Simulation summary

Ca122 [#139], (001)-oriented surface, terminated by a half layer of Ca over As / r2SCAN / work function Φ: 1.77 eV [expt.: work function 2.7 eV (122-type iron arsenide, (001) face, photoemission spectroscopy)]
NiCu2Zn [P4/mmm], (001) surface, ending in 2 Cu over NiZn / r2SCAN / work function Φ: 4.41 eV
HoCu4Ag [F-43m], (110) surface, ending in 2 Cu over HoCu2Ag / r2SCAN / work function Φ: 4.30 eV
Fe4Ga [I4/m], (101) surface, ending in Fe over Ga / r2SCAN / work function Φ: 3.98 eV
Sc5MgCo4 [#123], (100)-oriented surface, terminated by Co (out of MgCo4) over 5 Sc / r2SCAN / work function Φ: 3.54 eV
MgTi5O10 [#11], (010)-oriented surface, terminated by 2 O over Ti2O2 / r2SCAN / work function Φ: 3.98 eV
ScNi4Sn [F-43m], (110) surface, ending in 2 Ni over ScNi2Sn / r2SCAN / work function Φ: 4.20 eV
Zr4O [#148], (01-12)-oriented surface, terminated by a half layer of Zr over 2 Zr and 2 O / r2SCAN / work function Φ: 3.09 eV
Ti6Ga2C [#225], (111)-oriented surface, terminated by Ti3Ga over C / r2SCAN / work function Φ: 4.11 eV
V3Al [Pm-3n], (110) surface, ending in half a plane of V over 2 Al / r2SCAN / work function Φ: 3.95 eV
Tb3Al2 [P42/mnm], (100) surface, ending in 2 Al over Tb / r2SCAN / work function Φ: 3.36 eV
Ta5Si [Cmmm], (010) surface, ending in TaSi over 2 Ta / r2SCAN / work function Φ: 4.07 eV